| formula | symmetry | case | theory | remark | result | lab value |
|---|---|---|---|---|---|---|
| orthorhombic LuSBr | Pmmn | - | HSE06+D3(BJ) | - | theoretical largest eigenvalue gap in the neighborhood of the Fermi level 3.819 eV; theoretical HOMO-LUMO gap 3.819 eV | - |
| monoclinic ordered SnS$_{1.2}$Se$_{0.8}$ | Cm | - | r2SCAN+D3(BJ)-ATM+SOC | - | theoretical largest eigenvalue gap in the neighborhood of the Fermi level 1.148 eV; theoretical HOMO-LUMO gap 1.148 eV | SnS1.2Se0.8 (alloy, P-3m1): optical gap = 1.71 eV (300 K, piezoreflectance) |
| tetragonal ordered GaAs$_{0.5}$Sb$_{0.5}$ | I$\bar{4}$2d | Ge incorporated on the As sublattice (Ge$_{\mathrm{As}}$), 1 in 8 | HSE06 | - | theoretical largest eigenvalue gap in the neighborhood of the Fermi level 0.857 eV; theoretical HOMO-LUMO gap 0.000 eV | undoped GaAs0.5Sb0.5 (alloy, F-43m): band gap = 0.81 eV |
| tetragonal KNa$_{2}$VO$_{4}$ | I$\bar{4}$2m | Ba incorporated on the Na sublattice (Ba$_{\mathrm{Na}}$), 1 in 8 | SOGGA | - | theoretical largest eigenvalue gap in the neighborhood of the Fermi level 3.814 eV; theoretical HOMO-LUMO gap 0.000 eV | - |
| orthorhombic In$_{3}$Ga$_{3}$As$_{2}$Sb$_{4}$ | Pmm2 | - | HSE06 | - | theoretical largest eigenvalue gap in the neighborhood of the Fermi level 0.219 eV; theoretical HOMO-LUMO gap 0.219 eV | - |
| As2O3 | - | Ge substituting for As (site 2 of 2) in a sheet, 1 in 8 | HSE06 | - | theoretical largest eigenvalue gap in the neighborhood of the Fermi level 2.556 eV; theoretical HOMO-LUMO gap 2.236 eV; total magnetic moment per cell 1 Bohr magnetons; largest local magnetic moment (spin contribution) 0.149 Bohr magnetons | - |
| HfZrS2Se2 | - | Te substituting for S (next to 2 Hf and 1 Zr) in a sheet, 1 in 12 | HISS+SOC | - | theoretical largest eigenvalue gap in the neighborhood of the Fermi level 1.660 eV; theoretical HOMO-LUMO gap 1.660 eV | - |
| cubic Cs$_{3}$TeO$_{4}$F | P$\bar{4}$3m | S incorporated on the O sublattice (S$_{\mathrm{O}}$), 1 in 16 | HSE06 | - | theoretical largest eigenvalue gap in the neighborhood of the Fermi level 4.410 eV; theoretical HOMO-LUMO gap 4.410 eV | - |
| MgLa2GeO6 | R-3 | - | mTASK | - | theoretical largest eigenvalue gap in the neighborhood of the Fermi level 5.983 eV; theoretical HOMO-LUMO gap 5.983 eV | - |
| alpha-strontium metasilicate | - | Ni incorporated on the Si sublattice (Ni$_{\mathrm{Si}}$) (site 2 of 2), 1 in 6 | HSE06 | - | theoretical largest eigenvalue gap in the neighborhood of the Fermi level 2.561 eV; theoretical HOMO-LUMO gap 2.346 eV; total magnetic moment per cell 4 Bohr magnetons; largest local magnetic moment (spin contribution) 2.111 Bohr magnetons | - |
| orthorhombic LiFePO$_{4}$ (lithium iron(II) phosphate) | Cmcm | Cr incorporated on the Fe sublattice (Cr$_{\mathrm{Fe}}$), 1 in 4 | PBEsol | doubtful: the moment doesn't fit the electron count, so bands are partly filled on this k-mesh | theoretical largest eigenvalue gap in the neighborhood of the Fermi level 0.372 eV; theoretical HOMO-LUMO gap 0.000 eV | - |
| zinc-blende InP | F-43m | As substituting for In, 1 in 16 | PBEsol+D3(BJ) | - | theoretical largest eigenvalue gap in the neighborhood of the Fermi level 0.484 eV; theoretical HOMO-LUMO gap 0.484 eV | undoped InP (zinc blende, F-43m): band gap = 1.34 eV (300 K) |
| monoclinic RbGeF$_{2}$Cl | P2$_{1}$/m | neutral interstitial Ar atom (Ar$_{\mathrm{i}}$), 40-atom cell | r²SCAN | - | theoretical largest eigenvalue gap in the neighborhood of the Fermi level 3.953 eV; theoretical HOMO-LUMO gap 3.953 eV | - |
| orthorhombic InGa$_{5}$AlP$_{7}$ | Imm2 | neutral Ga vacancy (V$_{\mathrm{Ga}}$) (site 3 of 5), 28-atom cell | HSE06 | - | theoretical largest eigenvalue gap in the neighborhood of the Fermi level 1.415 eV; theoretical HOMO-LUMO gap 0.000 eV | - |
| orthorhombic Na$_{2}$SnBr$_{4}$ | Cmmm | - | HSE06 | - | theoretical largest eigenvalue gap in the neighborhood of the Fermi level 3.378 eV; theoretical HOMO-LUMO gap 3.378 eV | - |
| orthorhombic Cs$_{2}$IrOCl$_{5}$ | Cmcm | Se incorporated on the O sublattice (Se$_{\mathrm{O}}$), 1 in 4 | r2SCAN+rVV10 | - | theoretical largest eigenvalue gap in the neighborhood of the Fermi level 0.865 eV; theoretical HOMO-LUMO gap 0.865 eV | - |